OFR2 gives TaMo (space group Fd$\bar{3}$m, no. 227) a density of states within about 0.2 eV of the Fermi level of 0.713 states/eV per atom.
r2SCAN meta-GGA gives PdRuSi$_2$ (space group P4mm, no. 99) a density of states within about 0.2 eV of the Fermi level of 0.521 states/eV per atom and a mean Fermi velocity of 2.610 10⁵ m/s.
HSE06 hybrid DFT predicts that Zn$_4$HgSeTe$_4$ (space group I4mm, no. 107) has a density of states within about 0.2 eV of the Fermi level of 0.190 states/eV per atom.
DFT-LDA predicts that Sc$_3$Ag$_2$In (space group P4/mmm, no. 123) (at the lattice parameters of Sc$_3$Zn$_2$In) has a density of states within about 0.2 eV of the Fermi level of 0.890 states/eV per atom.
HSEsol gives Y$_2$Zn$_2$Cd (space group P4/mbm, no. 127) (remark: doubtful) a density of states within about 0.2 eV of the Fermi level of 0.574 states/eV per atom.
r²SCAN+SOC gives Mo$_3$IrN (space group Pm$\bar{3}$m, no. 221) a density of states within about 0.2 eV of the Fermi level of 0.826 states/eV per atom.
HSE06 hybrid DFT predicts that ZrTa$_2$Se$_4$Te$_2$ (space group P3m1, no. 156) has a density of states within about 0.2 eV of the Fermi level of 0.418 states/eV per atom.
OFR2 predicts that Ta$_2$SnS$_4$Se$_2$ (space group P3m1, no. 156) (ε$_{biax}$ = +2.4% in the (0001) plane, all other strains zero) has a density of states within about 0.2 eV of the Fermi level of 0.724 states/eV per atom.
r²SCAN+rVV10 gives CaSc$_2$In$_4$ (space group I4/mmm, no. 139) a density of states within about 0.2 eV of the Fermi level of 0.738 states/eV per atom.
DFT (PBEsol) predicts that Au$_5$CoNi$_2$ (space group I4/mmm, no. 139) (at the lattice parameters of Ir$_5$CoNi$_2$) (remark: doubtful) has a density of states within about 0.2 eV of the Fermi level of 0.911 states/eV per atom.
rSCAN gives NiSbSn (space group R-3m) (-1.5% biaxial strain in the (0001) plane) a density of states within about 0.2 eV of the Fermi level of 0.505 states/eV per atom.
optB86b-vdW predicts that Hf$_5$C$_4$Se (space group R$\bar{3}$m, no. 166) has a density of states within about 0.2 eV of the Fermi level of 0.408 states/eV per atom.
r2SCAN meta-GGA predicts that Ti$_5$Ga (space group Cmmm, no. 65) (at the lattice parameters of Ti$_5$Sn) has a density of states within about 0.2 eV of the Fermi level of 1.308 states/eV per atom, a shear modulus (Hill average) of 27.42 GPa, a Young's modulus (Hill average) of 74.43 GPa, a Poisson's ratio (Hill average) of 0.357, a longitudinal speed of sound in a polycrystal of 5.066 km/s and a transverse speed of sound in a polycrystal of 2.388 km/s.
rMS-RPBEl predicts that hcp Ni (space group P6$_3$/mmc, no. 194) (shear strain of +0.75% between the [0001] and [1$\bar{1}$00] directions) has a density of states within about 0.2 eV of the Fermi level of 1.200 states/eV per atom, a mean Fermi velocity of 3.322 10⁵ m/s, a spin polarisation near the Fermi level of -73.19 %, a largest spin moment on one atom of 0.714 μB, an energy relative to the unstrained cell of 0.128 meV/atom and a shear stress of 0.555 GPa. Experimentally, unstrained Ni (Fm-3m) has an ordered moment of 0.62 μB (for Ni, neutron scattering).
DFT-LDA predicts that Nb6FeRh (space group Pm-3) has a density of states within about 0.2 eV of the Fermi level of 0.773 states/eV per atom.
DFT (PBEsol) predicts that CaFe$_2$BiO$_6$ (space group R3, no. 146) (spin polarization neglected) has a density of states within about 0.2 eV of the Fermi level of 1.275 states/eV per atom and an energy relative to the ferromagnetic start of 475.0 meV per Fe atom.